DFT results

tetragonal dilithium peroxide (LiO) in #131 by r2SCAN -> theoretical energy gap 0.0 eV [measured: LiO (P63/mmc): optical gap = 3.0 eV (powder, 295 K, UV/Vis diffuse reflectance)]
TiAlC2 in P4/mmm by LDA -> theoretical energy gap 0.0 eV
rhombohedral ordered SnS1.75Se0.25 in #160, at 1.5 GPa by sX-LDA -> theoretical energy gap 1.4 eV
tetragonal Li6S2Se in #139, +1.5% biaxial strain in the (001) plane by MN12-SX -> theoretical energy gap 4.0 eV
hexagonal ZnMg2O3 in #187, -1% biaxial strain in the (0001) plane by HSE06 -> theoretical energy gap 3.7 eV
trigonal disilver selenide (Ag2Se) in #164 by HSE06 -> theoretical energy gap 0.0 eV [measured: Ag2Se (P212121): band gap = 0.2 eV (polycrystal)]
rhombohedral Al4C3 in R-3m, -1.5% biaxial strain in the (11-20) plane by SCAN+rVV10 -> theoretical energy gap 1.4 eV [measured: unstrained Al4C3 (R-3m): band gap = 3.0 eV (approximate value)]
trigonal AlGaInN3 in #156, -1% biaxial strain in the (11-20) plane by HSE06 -> theoretical energy gap 2.0 eV
rhombohedral MoNaCl6 in #148, +3% uniaxial strain along [0001] by SCAN -> theoretical energy gap 0.0 eV
trigonal LaLi2AgP2 in #164, +3% uniaxial strain along [0001] by PBEsol -> theoretical energy gap 0.2 eV
rhombohedral tantalum monoarsenide (TaAs) in #160 by HSEsol -> theoretical energy gap 0.0 eV
tetragonal Nb2ScSi2 in #127 by optB88-vdW -> theoretical energy gap 0.0 eV
rhombohedral ordered LaAs0.5Sb0.5 in #166 by rev-vdW-DF2 -> theoretical energy gap 0.0 eV
orthorhombic GaSc2Y3N6 in #65 by HSE06 -> theoretical energy gap 1.4 eV
rhombohedral AlSrB2O6 in #148, on the lattice of SrInB2O6 by PBEsol -> theoretical energy gap 0.0 eV
double perovskite strontium aluminum tantalate by HISS+SOC -> theoretical energy gap 5.9 eV
hexagonal V2ZrC in #194 by HSE12s+SOC -> theoretical energy gap 0.0 eV
tetragonal ordered In0.2Al0.8P in #82 by evGW0@r2SCAN -> theoretical energy gap 2.6 eV
monoclinic ordered AgGaSe0.5Te1.5 in #5 by LAK -> theoretical energy gap 1.0 eV
tetragonal CuSrO2 by mBEEF -> theoretical energy gap 0.0 eV [measured: CuSrO2 (phase not stated): optical gap = 1.8 eV (charge-transfer gap)]
orthorhombic PbSi7C2Ge6 in #44, -0.8% uniaxial strain along [001] by WC -> theoretical energy gap 0.0 eV
trigonal CrVC in #156, on the lattice of HfCrC by AM05 -> theoretical energy gap 0.0 eV
NaBaHgBi in F-43m by HSEsol -> theoretical energy gap 1.0 eV
Mg4BiAsN6 in Cm by B3LYP -> theoretical energy gap 2.8 eV